DFT-HSE06 predicts that Sr2ZrSnO6 (I4/m) (-2% biaxial strain in the (110) plane) has a calculated minimum direct band gap of 6.226 eV.
GFN1-xTB (tight binding) predicts that W3HfS8 (P-6m2) (-3% biaxial strain in the (0001) plane, other dimensions held) has a calculated minimum direct band gap of 0.493 eV.
HSE06@PBE gives tetragonal silver(I) iodide (No. 129) a calculated minimum direct band gap of 2.188 eV. As measured, AgI (wurtzite, P63mc) has a band gap of 2.8 eV (300 K).
GW (G₀W₀@PBE) gives InGaO3 (R-3) a calculated minimum direct band gap of 3.278 eV. Measurements on InGaO3 (β-Ga2O3 type, C2/m) find a band gap of 3.3 eV (approximate).
HSE06@PBE predicts that anhydrous lithium hydroxide (No. 129) (-1.5% uniaxial strain along [100]) has a calculated minimum direct band gap of 6.168 eV.
GW (G₀W₀@LDA) gives stannic oxide (No. 227) a calculated minimum direct band gap of 4.261 eV. Experiment gives SnO2 (rutile, P42/mnm) a band gap of 3.8 eV (powder, UV-vis-NIR diffuse reflectance).
GFN1-xTB (tight binding) gives Ge3Si11 (R3m) a calculated minimum direct band gap of 0.970 eV.
HSE06@PBE gives GaY2BN4 (Cm) a calculated minimum direct band gap of 1.540 eV.
DFT-r2SCAN predicts that tetragonal barium titanium oxide (No. 99) (+1% biaxial strain in the (001) plane) has a calculated minimum direct band gap of 2.555 eV. When unstrained BaTiO3 (tetragonal, P4mm) is measured, the smallest direct gap is 3.13 eV (single crystal, 298 K, from k^2 extrapolation, optical absorption edge).
GW (G₀W₀@PBE) predicts that SrTiO3 (R3m) (+1.5% biaxial strain in the (11-20) plane) (remark: doubtful: the cells may differ in a second way, such as a distortion that only some of them made, so their differences needn't come from the stated change) has a calculated minimum direct band gap of 4.357 eV. When unstrained SrTiO3 (cubic perovskite) is measured, the smallest direct gap is 3.75 eV (298 K, Gamma-Gamma).
DFT-HSE06 predicts that pyrite-type AlHO2 has a calculated minimum direct band gap of 7.311 eV.
DFT-PBEsol gives KAgCl2 (P-3m1) a calculated minimum direct band gap of 2.598 eV.
vdW-DF-cx gives BaSrZr2O6 (Pm) (on the lattice of BaSrTi2O6) a calculated minimum direct band gap of 3.464 eV.
HSE06@PBE gives GaInP2 (No. 156) (-1% uniaxial strain along [1-100]) a calculated minimum direct band gap of 1.275 eV. Measurements on unstrained Ga0.5In0.5P (alloy, F-43m) find a band gap of 1.9 eV (298 K, direct, random alloy (disordered Ga/In)).
HSE06@PBE gives AlN3Y2 (No. 164) (at 8 GPa) a calculated minimum direct band gap of 2.554 eV.
DFT-r2SCAN gives PtS4Se2Sn2 (No. 156) (at 1 GPa) a calculated minimum direct band gap of 1.433 eV.